Computed values

Within r2SCAN+D3(BJ), a nanosheet of Re₂SeTe₃ in P1̄ (1 monolayer) is found to have an electron affinity χ of 3.83 eV.

Within LDA, CaZrIr₂ in P4/mmm is found to have a DOS near EF (about ±0.2 eV) of 0.343 states/eV per atom and a mean Fermi speed of 6.897 10⁵ m/s.

Within BEEF-vdW, a (101̄0) slab of RuZn₂Si in P6₃/mmc (slab thickness = 6.9 Å) is found to have a workfunction of 4.44 eV.

Within HISS, In₆P₅As in C2 is found to have an average electron effective mass of 0.09 m_0.

Within PET-OMat-S (machine-learned potential), Ti6PtGe2 in P-62m is found to have a wavenumber of the lowest-lying optical phonon at the Brillouin zone centre (negative if imaginary) of 100.5 cm^-1.

Within r2SCAN, an Ag(Ni) center in Ti₃Ni₂Si₄ in C2/m (site fraction 1/8) is found to have a DOS near EF (about ±0.4 eV) of 0.491 states/eV per atom.

A V(Al)[0] center in MnAu₄Al₂ in I4/mmm (supercell size: 28 atoms) was studied in PBEsol+DMFT, where its maximum long-time d-shell magnetic moment in the paramagnetic phase equals 3.533 μ_B and its largest instantaneous d-electron local moment equals 3.670 μ_B.

Hf3ZrC2N2 in C2/m was studied in MGGAC, where its DOS near EF (about ±0.4 eV) equals 0.214 states/eV per atom.

A neutral H interstitial in Ti3Cr2Si3 in P63/mcm (32-atom cell) was studied in r2SCAN+rVV10 (remark: doubtful: the average over energy may be far from the value at the Fermi level itself, and can even change the other way), where its DOS near EF (about ±0.4 eV) equals 0.720 states/eV per atom.

Within MS-PBEl, SrMgHfZrSb4 in P-1 (remark: doubtful) is found to have a DOS near EF (about ±0.4 eV) of 0.294 states/eV per atom.

A (112̄0) slab of Ca₄PdAu₂Ag in R3̄m (slab thickness = 12.6 Å) was studied in r2SCAN, where its surface energy equals 0.70 J m⁻².

Within PBEsol, a Fe(Mn) center in MnNi₇ in Fm3̄m (site fraction 1/4) is found to have a DOS near EF (about ±0.4 eV) of 1.226 states/eV per atom, a spin polarisation near the Fermi level of -46.35 %, a cell spin magnetic moment of 30.57 μ_B and a largest atomic spin magnetic moment of 3.175 μ_B.

Ag4TeSe5 in I4/m was studied in rMS-RPBEl, where its DOS near EF (about ±0.2 eV) equals 0.479 states/eV per atom.

Within HSEsol, WMoCrC3 in P-6 is found to have a DOS near EF (about ±0.4 eV) of 0.172 states/eV per atom.

Within PBEsol, LaY₃Bi₂AsTe in C2/m is found to have a ΔEf of -1.23 eV per atom.

Ba₂LaRuO₆ in R3̄ was studied in HSE06 (remark: not the ground state), where its computed largest energy gap near the Fermi level equals 2.262 eV, its computed energy of the lowest unoccupied state relative to the highest occupied state equals 2.262 eV and its largest atomic spin magnetic moment equals 2.205 μ_B. In the lab, Ba2LaRuO6 (P-1) shows an ordered moment of 1.96 μB (powder, for Ru, neutron diffraction).

Within MACE-MPA-0 (machine-learned potential), a (100) slab of BaIn₂Ga₂ in I4/mmm (slab thickness = 4.7 Å) is found to have a surface energy of 0.50 J m⁻².

A Ta(Mo) center in MoNi₇ in Fm3̄m (site fraction 1/4) was studied in r2SCAN, where its unit-cell edge length a equals 7.089 Å, its average distance from the impurity site to the 12 nearest atoms equals 2.524 Å and its relative variation of the volume per atom equals 0.469 %.

In2Al2BAs5 in Cm was studied in r2SCAN, where its hole conductivity effective mass (directional harmonic mean) equals 0.150 m_0.

Within LDA, a neutral As vacancy (site 2 of 3) in GaAlBAs3 in Cm (36-atom cell) (remark: doubtful: the moment doesn't fit the electron count, so bands are partly filled on this k-mesh) is found to have a cell spin magnetic moment of 0.548 μ_B and a largest atomic spin magnetic moment of 0.226 μ_B.

Tl₃AgAl₂F₁₀ in Pmm2 was studied in vdW-DF3-opt1 (remark: doubtful: the cell and its end members may not have kept one structure), where its mixing enthalpy with respect to I4mm Tl₂AlF₅ and I4mm Ag₂AlF₅ equals 11.32 meV/atom.

The (001) surface of RuAsTe in P21/c (14.7 Å film) was studied in r2SCAN, where its computed electronic band gap equals 0.00 eV.

Within HSEsol, NbIr₈ in I4/mmm is found to have a DOS near EF (about ±0.4 eV) of 0.701 states/eV per atom.

A (010) slab of IrSn₄ in Ccce (slab thickness = 5.7 Å) was studied in PBEsol, where its workfunction equals 4.21 eV.